Nb₃Co₂Cu (P3̄m1, no. 164) (+2% [112̄0] uniaxial strain) was studied in LDA, where its near-Fermi-level density of states (DOS, window half-width ≈ 0.2 eV) equals 0.885 states/eV per atom. Within MACE-MPA-0 (machine-learned potential), MnFeNi₄Cu₂N₂ (I4/mmm, no. 139) (remark: not the ground state) is found to have an E_form of -0.08 eV per atom. CdZn₂S₃ (Cmc2₁, no. 36) was studied in PBEsol (remark: without LO-TO splitting), where its top zone-centre optical mode equals 332 cm-1. Mg₂CuI₆ (C2/m, no. 12) was studied in HSE06, where its near-Fermi-level density of states (DOS, window half-width ≈ 0.2 eV) equals 0.571 states/eV per atom. B₂NP (R3m, no. 160) ((101̄0) biaxial strain, ε = +1.5%) was studied in QSGW, where its calculated energy gap equals 1.14 eV. Within PBEsol, Cu₂HgSnSe₂STe (Cm, no. 8) is found to have a longitudinal wave velocity of the polycrystalline aggregate of 3.735 km s⁻¹, an isotropic aggregate VS of 1.815 km s⁻¹ and an elastic Debye temperature θD of 209.1 K. MnPt₅ (Cmmm, no. 65) was studied in SevenNet-0 (machine-learned potential), where its lowest optical phonon frequency at Γ (imaginary shown as negative) equals 48.66 cm-1. Within r2SCAN, CsPbGaCl₆ (P312, no. 149) is found to have an average electron effective mass of 1.35 m₀. Within LDA, LuSi₂TaO₈ (I4̄, no. 82) is found to have a calculated energy gap of 3.38 eV. Within HSE06, AgGaCl₃Br (P1, no. 1) (+2% [100] uniaxial strain) (remark: without LO-TO splitting) is found to have a top zone-centre optical mode of 360 cm-1. Within PBEsol, CdHgZn₂Te₄ (P4̄m2, no. 115) is found to have an elastic Debye temperature θD of 179.1 K. CrCoPd2 (P4/mmm) was studied in MS-PBEl, where its V/N equals 13.9 Å^3/atom. CrB-type HfAl (Cmcm) was studied in PET-OMat-S (machine-learned potential), where its E_form equals -0.39 eV per atom. When it is measured, the formation enthalpy is -79.79 kJ/mol (direct synthesis calorimetry). MgZn₅ (R32, no. 155) was studied in PBEsol, where its V/N equals 15.0 Å^3/atom. Pb₄CGe₃ (P4̄m2, no. 115) was studied in r2SCAN, where its V/N equals 28.3 Å^3/atom. Within rev-vdW-DF2, Au₃N (gold(I) nitride) (Pm3̄m, no. 221) is found to have a bulk modulus B of 107 GPa. In₂SbTe (P4/mmm, no. 123) was studied in PBEsol, where its E_form equals -0.16 eV per atom. Within PBEsol, HgTl₂PbCl₄ (C2/m, no. 12) ((100) biaxial strain, ε = -3%) (remark: without LO-TO splitting) is found to have a top zone-centre optical mode of 205 cm-1. LaY2Fe3Si6 (C2/m) was studied in HSE06, where its E_form equals -0.31 eV per atom. CsGaS₂ (C2, no. 5) was studied in LDA (remark: doubtful), where its V/N equals 31.2 Å^3/atom. When CsGaS2 (C2/c) is measured, the volume is 30.83 Å³/atom (diffraction). Within HSE06, La₃RuSb (Pm3̄m, no. 221) is found to have an E_form of -0.66 eV per atom. Within PBEsol, CuBS₂ (I4̄2d, no. 122) ((100) plane strained biaxially by +2.25%, remaining dimensions unchanged) is found to have a lowest optical phonon frequency at Γ (imaginary shown as negative) of 100.6 cm-1, an average electronic part of the relative permittivity of 8.613 and a long-wavelength refractive index n∞ averaged over polarisation directions of 2.935. Ta₂O₅ (tantalum pentoxide) (Pmmn, no. 59) ((001) biaxial strain, ε = -1%) was studied in HSE03, where its calculated min. direct gap equals 4.463 eV. Experiment gives unstrained Ta2O5 (Amm2) a band gap of 4.0 eV (powder, diffuse reflectance). Within HSE06, GeTiO4 (Cc) (-2% biaxial strain in the (100) plane) is found to have a lowest optical phonon frequency at Γ (imaginary shown as negative) of 22.58 cm-1. Within rigid-ion Morse (force field), ordered Mg₀.₅Zn₀.₅O (R3m, no. 160) ((0001) biaxial strain, ε = -0.5%) is found to have a V/N of 11.8 Å^3/atom. LiS₈ (C2/m, no. 12) was studied in rVV10, where its near-Fermi-level density of states (DOS, window half-width ≈ 0.4 eV) equals 0.272 states/eV per atom and its highest Γ-point phonon frequency of the simulation cell equals 665.0 cm-1. Within HSE06, BaMg₂Zn₂ (I4/mmm, no. 139) (remark: doubtful: it includes the strain energy of another functional's geometry) is found to have an E_form of -0.14 eV per atom. HgIn₂Te₃Se (Cm, no. 8) was studied in mBEEF, where its average electron effective mass equals 0.11 m₀. Within LAK, K₂Sb₂SSe₃ (P1, no. 1) is found to have an E_form of -0.84 eV per atom. Within LDA, BeCd₃Se₂Te₂ (C2, no. 5) (remark: doubtful: it includes the strain energy of another functional's geometry) is found to have an E_form of -0.45 eV per atom. Within r2SCAN, Cs4TlBr5 (I4) (+0.5% biaxial strain in the (001) plane) (remark: without LO-TO splitting) is found to have a top zone-centre optical mode of 84 cm-1. MgZn₂Sn₃O₆ (Fmm2, no. 42) was studied in HSE06 (remark: doubtful: it includes the strain energy of another functional's geometry), where its enthalpy of mixing ΔH_mix from the I4mm end members MgSnO₂ and ZnSnO₂ equals 5.302 meV per atom.